Calculated properties

| compound | symmetry | method | remark | result | experimental value |
|---|---|---|---|---|---|
| Na2AuHgSbTe | P-6m2 | r²SCAN+rVV10 | - | density 7.11 g/cm³; energy above competing phases 148 meV/atom; cohesive energy 2.44 eV/atom; states at Fermi level 0.04 per eV per atom | - |
| Bi₂HfKO₁₂Os₂Sc | No. 146 | HSE06 hybrid DFT | - | volume 13.6 Å³ per atom | - |
| O₆Ru₂Zr | No. 31 | PET-OMat, harmonic, on a structure that the potential relaxed and DFT didn't | - | lowest optical phonon at Γ (negative if imaginary) by a learned potential 32 cm⁻¹; highest phonon at Γ without the LO shift by a learned potential 766 cm⁻¹; lowest phonon among the waves that double the cell (negative if imaginary) by a learned potential 15 cm⁻¹; most imaginary phonon (negative, or 0 if there is none) by a learned potential 0 cm⁻¹; top of the phonon spectrum by a learned potential 780 cm⁻¹; mean phonon frequency by a learned potential 380 cm⁻¹ | - |
| Hf₃MnTe₄ | No. 164 | r²SCAN+rVV10 | the magnetic order is undecided | magnetic moment 0.00 μB per atom | - |
| Cl₂O₂W | No. 26 | r²SCAN+U+rVV10 | - | computed least direct gap 2.55 eV | Cl2O2W (Cc): band gap 2.8 eV (UV-vis diffuse reflectance) |
| CNTi₄ | No. 14 | r2SCAN meta-GGA | - | magnetic moment 0.00 μB per atom | - |
| HfMoO₅ | No. 2 | r²SCAN+rVV10 | - | computed least direct gap 2.81 eV | - |
| MgAl2TiO6 | Pna21 | r2SCAN meta-GGA | - | density 3.79 g/cm³; energy above competing phases 27 meV/atom; cohesive energy 6.31 eV/atom | - |
| CuSiO3 | Pmma | r²SCAN+U+rVV10 | - | net moment per magnetic atom with spins free to turn 0.00 μB | - |
| AsF₈Sc | No. 4 | r²SCAN+rVV10 | - | magnetic moment 0.00 μB per atom | - |
| ScSi | No. 189 | r2SCAN meta-GGA | - | magnetic moment 0.00 μB per atom | - |
| CMgO₅Si | No. 1 | r²SCAN+rVV10 | - | volume 10.9 Å³ per atom | - |
| SiY₈ | No. 189 | r2SCAN meta-GGA | - | density 4.41 g/cm³; energy above competing phases 58 meV/atom; cohesive energy 4.36 eV/atom; states at Fermi level 0.74 per eV per atom | - |
| Cu3FeGa4O9 | P-6m2 | r²SCAN+U | - | largest atomic moment 3.57 μB; magnetisation 0.00 T; lead of parallel spins over the best other order -408 meV per magnetic atom | - |
| TaFe2Rh | P4/mmm | PET-OMat, harmonic, on a structure that the potential relaxed and DFT didn't | - | lowest optical phonon at Γ (negative if imaginary) by a learned potential 34 cm⁻¹; highest phonon at Γ without the LO shift by a learned potential 296 cm⁻¹; lowest phonon among the waves that double the cell (negative if imaginary) by a learned potential 16 cm⁻¹; most imaginary phonon (negative, or 0 if there is none) by a learned potential 0 cm⁻¹; top of the phonon spectrum by a learned potential 300 cm⁻¹; mean phonon frequency by a learned potential 173 cm⁻¹ | - |
| Cr₆S₇Se₂ | No. 29 | r²SCAN+rVV10 | - | computed band gap 0.53 eV | - |